1. Ti6IrBi [Pm-3, no. 200], +1.5% biaxial strain in the (001) plane, other dimensions held: r²SCAN+SOC theoretical energy band gap 0.00 eV
2. Ta2WMo [Fm-3m]: SCAN (remark: doubtful: it includes the strain energy of another functional's geometry) heat of formation -0.15 eV atom⁻¹
3. Mg4ZnTe5 [I-4m2]: hybrid DFT (HSE06) theoretical energy band gap 2.85 eV
4. ordered Sn0.125Si0.875 [P-4m2, no. 115], -1.2% biaxial strain in the (001) plane: DFT (r2SCAN) lowest zone-center optical phonon frequency (negative if imaginary) 80.23 cm-1, Tr(κ_L)/3 at 300 K 47.58 W/mK, basal-plane (⊥ c) lattice thermal conductivity at T = 300 K 56.64 W/mK, κ_ph ∥ c at 300 K 29.46 W/mK, direction-averaged lattice contribution to the thermal conductivity at 300 K with every element isotopically pure 51.84 W/mK
5. InAl5PAs5 [Pmm2, no. 25], at 8 GPa: DFT (r2SCAN) maximum first-shell bond length around phosphorus 2.472 Å, relative volume change -8.439 %
6. Ru2PtCuAl2 [C2, no. 5]: DFT (r2SCAN) avg. NN distance at the Ru site (12 neighbors) 2.689 Å
7. ZrSi2C3 [Imm2, no. 44], -3.6% biaxial strain in the (100) plane: PET-MAD-S 1.6 (machine-learned potential) energy relative to the unstrained structure 40.94 meV per atom, mean biaxial stress (tension positive) -15.61 GPa
8. CsH2I [Pmmn, no. 59]: mBEEF (remark: doubtful) directionally averaged hole effective mass (harmonic mean) 2.389 m0
9. CdAu2Sn [Fm-3m, no. 225]: WC atomic volume 20.0 Å³ per atom
10. ordered Sc0.75In0.25N [I4/mmm, no. 139], at 4.5 GPa: DFT (r2SCAN) atomic volume 11.5 Å³ per atom
11. Co2ZrGe2 [I4/mmm], +0.8% biaxial strain in the (110) plane: DFT (r2SCAN) (remark: without LO-TO splitting) highest phonon wavenumber at q = 0 (without LO–TO splitting) 330 cm-1
12. VMo5Al2 [P-4m2, no. 115]: SevenNet-0 (machine-learned potential) lowest zone-center optical phonon frequency (negative if imaginary) 134.1 cm-1
13. Cs3CuF6 [P-1, no. 2], at 2 GPa: PBEsol+DMFT maximum dynamically screened moment of a d shell in the paramagnetic state 1.799 μ_B, max. instantaneous d moment 1.846 μ_B
14. NbWMo2Si8 [P4/mmm]: DFT-PBEsol bulk modulus B_0 213 GPa
15. CaCu2As2 [P-3m1]: MACE-MPA-0 (machine-learned potential) atomic volume 19.6 Å³ per atom
16. Ge2Sn [P4/nmm, no. 129], on the lattice of Ni2Sn: DFT-PBEsol mean nearest-neighbour distance 2.436 Å, mean radius of the first coordination shell around the germanium site 2.592 Å
17. B1 CaTe: DFT (r2SCAN) atomic volume 32.6 Å³ per atom; vs experimental value: volume = 31.93 Å³/atom (diffraction)
18. C6H4ClNO2 [P1, no. 1], at 3 GPa: rVV10 (remark: without LO-TO splitting) highest phonon wavenumber at q = 0 (without LO–TO splitting) 3158 cm-1
19. cubic AlP, +1.5% biaxial strain in the (111) plane: PET-OMAD-S (machine-learned potential) atomic volume 20.9 Å³ per atom
20. Zr2NbCo6Sn3 [Immm, no. 71]: PET-OMat-S (machine-learned potential) G_VRH 64.30 GPa, Hill-averaged Young's modulus 168.7 GPa, ν_H 0.312, longitudinal sound velocity v_l (polycrystalline) 5.136 km/s, transverse wave speed c_T in a polycrystalline solid 2.684 km/s, θ_D from elastic constants 360.3 K
21. ordered In1.5Ga0.5O3 [R3, no. 146]: DFT (r2SCAN) theoretical energy band gap 2.05 eV
22. ScHfIr2 [P4/mmm, no. 123]: DFT-PBEsol atomic volume 16.7 Å³ per atom
23. CdAl2S4 [P-42m]: DFT-PBEsol ε_s 8.3
24. LuAgZn2 [R-3m, no. 166], on the lattice of LaAgZn2: DFT (r2SCAN) theoretical energy band gap 0.00 eV